Calculated properties

crystal & symmetry & case & expt. & method & result \\
\hline
ordered Cu2GeTe0.5S0.5Se2 & Cm & -3% biaxial strain in the (010) plane, other dimensions held & - & HSE06 & theoretical band gap E$_g$ 1.01 eV \\
Ir$_2$FeMo & P4/mmm & +1.2% strain applied along the [001] axis & - & mTASK & DOS within ~0.2 eV of E$_F$ 0.568 states/eV per atom; average Fermi velocity 4.687 10⁵ m/s \\
Mg$_2$Ti$_5$ & C2/m & +0.75% strain applied along the [010] axis & - & r2SCAN & maximum first-shell Mg–neighbour separation r$_{max}$ 3.031 angstrom; mean transverse normal strain -0.305 % \\
C$_6$H$_6$N$_2$O$_2$Te & P$\bar{1}$ & - & - & HSE06+D3(BJ) & theoretical band gap E$_g$ 3.06 eV \\
ordered InP$_{0.875}$Sb$_{0.125}$ & P$\bar{4}$m2 & keeping the In$_8$As$_7$Sb lattice & - & evGW0@r2SCAN & theoretical band gap E$_g$ 0.40 eV \\
CsLiTeSe & P3m1 & - & - & MS1 & average volume per atom 38.3 Å³/atom \\
NiCoCaGe$_2$ & P4$_2$/mmc & - & - & r2SCAN & average volume per atom 16.3 Å³/atom \\
Pd$_2$Si$_3$ & P6$_3$/mmc & - & - & PET-OMAD-S (machine-learned potential) & E$_{form}$ -0.40 eV/atom \\
NbGe$_2$ (niobium digermanide) & I4/mmm & under biaxial strain of +0.75% in the (001) plane & - & PBEsol & average volume per atom 16.1 Å³/atom \\
CaSrZr2O6 & I-42m & at 4 GPa & - & DD-r2SCANH & theoretical band gap E$_g$ 6.23 eV \\
VPO5 & P42/mbc & +2% uniaxial strain along [001], other dimensions held & - & DD-r2SCANH & theoretical E$_g$^dir 4.492 eV \\
β-molybdenum digermanide & - & - & - & OFR2 & DOS within ~0.2 eV of E$_F$ 0.202 states/eV per atom; average Fermi velocity 4.004 10⁵ m/s \\
GaPd$_2$Sc & Cmcm & - & GaPd2Sc (Fm-3m): volume = 15.97 Å³/atom (diffraction) & PBEsol & average volume per atom 16.1 Å³/atom \\
CN & Pnnm & - & - & GW (G0W0@r2SCAN) & theoretical E$_g$^dir 6.611 eV \\
Au$_6$LuY & Pmm2 & -0.75% strain applied along the [001] axis & - & r2SCAN & lattice parameter a 4.994 angstrom; unit cell dimension b 6.160 angstrom; c-axis length 5.047 angstrom; D$_{calc}$ 15.46 g/cc; nearest-neighbor distance averaged over all atoms 2.925 angstrom; shortest bond length from Y to its first coordination sphere 2.975 angstrom \\
Al$_2$Ni$_2$PtCu & Amm2 & -1.6% strain applied along the [001] axis & - & PET-OMat-S (machine-learned potential) & average volume per atom 12.7 Å³/atom \\